Crystal; Symmetry; System; Method; Remark; Result; expt.
Al6Cu2NbTi3; #160; -; PET-OMat-S (machine-learned potential); -; "VRH shear modulus G 92.69 GPa; Young's modulus (Voigt–Reuss–Hill average) 222.4 GPa; highest phonon frequency at q = 0 for the cell used in the calculation 514.8 cm⁻¹; excess enthalpy over a mechanical mixture of R-3m Nb2CuAl3 and R-3m Ti2CuAl3 -3.297 meV/atom; Poisson's ratio (Voigt–Reuss–Hill average) 0.200; polycrystalline longitudinal sound velocity 7.215 km s⁻¹"; -
BaO6Os2; #162; -; GGA-PBEsol; -; "electronic density of states near the Fermi level (within about 0.2 eV) 0.528 states/eV per atom; VRH shear modulus G 30.73 GPa; Young's modulus (Voigt–Reuss–Hill average) 83.49 GPa; single-crystal elastic constant C11 198.1 GPa; single-crystal elastic constant C12 138.6 GPa; single-crystal elastic constant C13 61.52 GPa"; -
PtGaF6; C2/m; -; r²SCAN+rVV10; -; average volume per atom 12.5 Å³/atom; -
BrC2N2Rb; #12; biaxially strained by -1.5% in the (001) plane; GW (G₀W₀@HSE06); -; calculated smallest direct gap 8.782 eV; -
AlC2PV4; #187; -; HSE; -; calculated electronic band gap 0.00 eV; -
Al5RhZr; #123; -; GGA-PBEsol; -; "lowest zone-center optical phonon frequency (negative if imaginary) 148.7 cm⁻¹; basal-plane ρe-ph at 300 K 10.37 μΩ-cm; c-axis electron-phonon resistivity at 300 K 16.38 μΩ-cm; dimensionless electron–phonon coupling λel-ph 0.306; electron mean free path (EMFP) at 300 K 13.39 nm"; -
AgSnSr; #194; same cell size and shape as BaAgSn; SOGGA; -; electronic density of states near the Fermi level (within about 0.2 eV) 0.911 states/eV per atom; -
Ta8SiGe3; P422; -; TM; -; average volume per atom 16.4 Å³/atom; -
Ge2Ta2WZr; #107; -; PET-MAD-S 1.6 (machine-learned potential); -; lowest zone-center optical phonon frequency (negative if imaginary) 75.57 cm⁻¹; -
NO2ScTi; #24; -; rVV10; -; calculated electronic band gap 1.32 eV; -
Hf2N2Se; P63/mmc; -0.75% biaxial strain in the (0001) plane; HSE; -; calculated electronic band gap 1.46 eV; -
Ti6Mo2CuNi3; I4mm; -; EAM (force field); doubtful: the cell and its end members may not have kept one structure; excess enthalpy over a mechanical mixture of P4/mmm Ti3MoCu2 and P4/mmm Ti3MoNi2 0.413 meV/atom; -
Zn4SeS2Te; Cm; -; DD-RSH-CAM; -; calculated electronic band gap 2.09 eV; -
AgTi2; #139; [100] axis strained uniaxially by -1%; GGA-PBEsol; -; lowest zone-center optical phonon frequency (negative if imaginary) 129.8 cm⁻¹; -
Sn5Si2C; P3m1; -; r²SCAN; -; electronic density of states near the Fermi level (within about 0.2 eV) 0.179 states/eV per atom; -
AlOSc3; #221; -; GGA-PBEsol; -; bulk modulus K 110 GPa; -
cubic Na3Sb; -; [001] axis strained uniaxially by +1%; vdW-DF-cx; -; average volume per atom 26.9 Å³/atom; unstrained Na3Sb (P63/mmc): volume 29.48 Å³/atom (diffraction)
ordered Ga0.75Al0.25As0.5Sb0.5; #156; -; r²SCAN; -; lowest zone-center optical phonon frequency (negative if imaginary) 40.00 cm⁻¹; -
Cs4GaI5; #79; -; SG4; -; calculated electronic band gap 3.30 eV; -
VIr2Rh; P4/mmm; -2% biaxial strain in the (110) plane; GGA-PBEsol; without LO-TO splitting; top zone-centre optical mode 244 cm⁻¹; -
Fe3Si; #225; [001] axis strained uniaxially by -2.4%; DFT-LDA; -; magnetic moment per atom 0.98 μB/atom; unstrained Fe3Si (Fm-3m): saturation moment per atom 1.2 μB (saturation magnetization)
ordered WIn0.5Ga0.5O4; #44; at 6 GPa; GGA-PBEsol; -; lowest zone-center optical phonon frequency (negative if imaginary) 81.83 cm⁻¹; -
InGa3Sb2As2; R3m; -; r²SCAN; -; electronic density of states near the Fermi level (within about 0.2 eV) 0.023 states/eV per atom; -
MnS2; Pa-3; -; GGA-PBEsol; without LO-TO splitting; top zone-centre optical mode 368 cm⁻¹; MnS2 (pyrite, Pa-3): highest zone-centre phonon 480 cm⁻¹ (powder, Raman scattering in diamond anvil cell)
LaMn2AlGaGe; P4mm; -; HSE; doubtful: it relaxed to a cell whose proportions differ from the given one's by over 8%; formation energy -0.25 eV atom⁻¹; -
BaPdSiGe2; I4mm; +1% biaxial strain in the (100) plane; MACE-MPA-0 (machine-learned potential); -; "elastic strain energy 1.554 meV/atom; average of the two in-plane principal stresses (tension taken as positive) 1.133 GPa"; -
ordered Cd0.25Zn0.75Se0.5Te0.5; #160; [11-20] axis strained uniaxially by +1.5%; r²SCAN; -; average volume per atom 27.3 Å³/atom; -
Br3Sb; #2; at 3 GPa; SevenNet-l3i5+D3(BJ) (machine-learned potential); -; lowest zone-center optical phonon frequency (negative if imaginary) 23.19 cm⁻¹; -
MgNiPt2; #65; [010], [100] shear strain component = +6.75%; GGA-PBEsol; -; magnetic moment per atom 0.00 μB/atom; -
ZnN; F-43m; -; r²SCAN; -; "lattice constant a 4.523 angstrom; mass density 5.698 g cm⁻³; average nearest-neighbor distance 1.959 angstrom; mean separation ⟨d⟩ between zinc and its 4 closest neighbors 1.959 angstrom"; -
Ga3AlSb3N; Pmm2; -; BLYP; doubtful: it includes the strain energy of another functional's geometry; formation energy -0.07 eV atom⁻¹; -
ordered In0.125Ga0.875Se0.75S0.25; #156; [11-20] axis strained uniaxially by +2%; HSE06+D3(BJ); -; calculated electronic band gap 1.57 eV; -